formula	symmetry	case	method	remark	result	lab value
GaIn$_{3}$P$_{3}$As	Amm2, no. 38	+3% biaxial strain in the (001) plane, other dimensions held	DFT (LDA)	-	strain-induced change in total energy 20.03 meV per atom; average of the two in-plane principal stresses (tension taken as positive) 4.094 GPa	-
CdAl4P4Te	R3m	-1% uniaxial strain along [11-20]	DFT-HSE06	-	calculated E$_{g}$^dir 1.598 eV	-
Nb$_{3}$HfS$_{6}$	R$\bar{3}$, no. 148	-	DFT-HSE06	-	formation energy per atom -1.29 eV atom⁻¹	-
ScPt2Zn3	P6/mmm	-	DFT-HSE06	-	average volume per atom 16.3 Å³ per atom	-
PdSi	Pm-3m	-	rev-vdW-DF2	without LO-TO splitting	highest optical phonon frequency at Γ 140 cm^-1	-
Mg2YPd2	I4/mmm	-	PET-OMat-S (machine-learned potential)	-	K$_{0}$ 75 GPa	-
RaLi$_{2}$GeSe$_{4}$	I$\bar{4}$2m, no. 121	-	DFT-PBEsol	-	average volume per atom 25.9 Å³ per atom	-
Nb4Rh4Ga2BiSb	I-4	-	HSEsol	-	C13 143.5 GPa; C33 272.3 GPa; C44 83.76 GPa; Poisson's ratio from the Hill-averaged bulk and shear moduli 0.321; isotropic aggregate V$_{P}$ 5.511 km/s; isotropic aggregate V$_{S}$ 2.828 km/s	-
ScBS$_{3}$	R$\bar{3}$c, no. 167	-	DFT (LDA)	-	electron effective mass m* 0.74 mₑ	-
InAuNi$_{2}$	P4/mmm, no. 123	on the lattice of Pd2AuIn	DFT-r2SCAN	-	magnetic moment per atom 0.00 μB/atom	-
Ga$_{4}$HgP$_{4}$Se	R3m, no. 160	-	PET-MAD-S 1.6 (machine-learned potential)	-	average volume per atom 21.7 Å³ per atom	-
VPd3Se4	P-43m	-	DFT-HSE06	-	DOS within ~0.2 eV of E$_{F}$ 0.827 states/eV per atom; C11 43.59 GPa; C12 32.92 GPa; C44 -18.75 GPa	-
B2 ZrRu	Pm-3m	-	DFT-PBEsol	-	unit-cell edge length a 3.232 Å; density ρ 9.454 g/cc; average nearest-neighbor distance 2.799 Å; average distance from Zr to its 8 nearest neighbors 2.799 Å	a = 3.25 Å (CsCl type)
TiCdBaSe$_{4}$	P4/nbm, no. 125	-	DFT-PBEsol	-	electron effective mass m* 1.47 mₑ	-
Sn$_{3}$NiCu$_{5}$Sb$_{3}$	R3, no. 146	-	DFT-r2SCAN	-	average volume per atom 18.6 Å³ per atom	-
SnPb$_{3}$STe$_{3}$	R3m, no. 160	-2% uniaxial strain along [0001]	PET-OMAD-S (machine-learned potential)	-	minimum optical phonon frequency ω$_{min}$ at the Γ point (imaginary modes negative) 35.14 cm^-1	-
GaZn$_{2}$Nb	P4/mmm, no. 123	-	DFT-PBEsol	-	Debye temperature from elastic constants 441.0 K	-
Pt$_{6}$TiHf$_{2}$Sr$_{3}$	Cmmm, no. 65	-	AM05	doubtful: it includes the strain energy of another functional's geometry	energy of mixing ΔE$_{mix}$ (reference states: SrHfPt$_{2}$ and SrTiPt$_{2}$, both in space group P4/mmm) 4.081 meV per atom	-
MgTe	F-43m	-	GW (G₀W₀@r2SCAN)	-	calculated bandgap 4.00 eV	band gap 3.4 eV (zincblende, direct, low temperature)
Sn5Si7	Cm	at 1.5 GPa	DFT-PBEsol	-	unit-cell edge length a 11.50 Å; length of lattice vector b 4.062 Å; c-axis lattice parameter 13.63 Å; density ρ 4.139 g/cc; average nearest-neighbor distance 2.440 Å; minimum first-shell distance around Si 2.330 Å	-
CeSeH	P6$_{3}$/mmc, no. 194	-	MACE-MPA-0 (machine-learned potential)	without LO-TO splitting	highest optical phonon frequency at Γ 1006 cm^-1	-
Pt3Ga	R-3m	-	AM05	-	average volume per atom 14.6 Å³ per atom	Pt3Ga (P4/mbm): volume 14.76 Å³/atom (diffraction)
Sc4AsSb2Bi	P2/m	-1.2% biaxial strain in the (001) plane	DFT-PBEsol	without LO-TO splitting	highest optical phonon frequency at Γ 263 cm^-1	-
NiCuBa$_{2}$O$_{4}$	C2/m, no. 12	-	GW (G₀W₀@r2SCAN)	-	calculated bandgap 2.11 eV	-
SnPb4SeTe4	C2/m	+2% uniaxial strain along [001]	GFN1-xTB (tight binding)	-	average volume per atom 28.2 Å³ per atom	-
Zn$_{2}$SSe	I$\bar{4}$2d, no. 122	-	DFT-r2SCAN	-	ω$_{max}$(Γ) of the simulation cell 311.6 cm^-1	-
HfTaNbC3	P3m1	+2.4% biaxial strain in the (11-20) plane	DFT-HSE06	-	DOS within ~0.2 eV of E$_{F}$ 0.234 states/eV per atom	-
Ni$_{2}$AgAu$_{3}$	P4/mmm, no. 123	-	r2SCAN+rVV10	-	magnetic moment per atom 0.15 μB/atom	-
MoCl$_{6}$	P$\bar{3}$1m, no. 162	at 1 GPa	r2SCAN+D3(BJ)	-	average volume per atom 23.4 Å³ per atom	-
TiZr$_{2}$HfO$_{8}$	Pm, no. 6	-	DFT-r2SCAN	without LO-TO splitting	highest optical phonon frequency at Γ 972 cm^-1	-
LaMg$_{4}$Si$_{3}$	P4/mmm, no. 123	-	r2SCAN+SOC	-	formation energy per atom -0.37 eV atom⁻¹	-
scandia (Sc$_{2}$O$_{3}$)	R$\bar{3}$, no. 148	-	DFT-r2SCAN	without LO-TO splitting	highest optical phonon frequency at Γ 656 cm^-1	Sc2O3 (Ia-3): highest zone-centre phonon 669 cm⁻¹ (powder, Raman)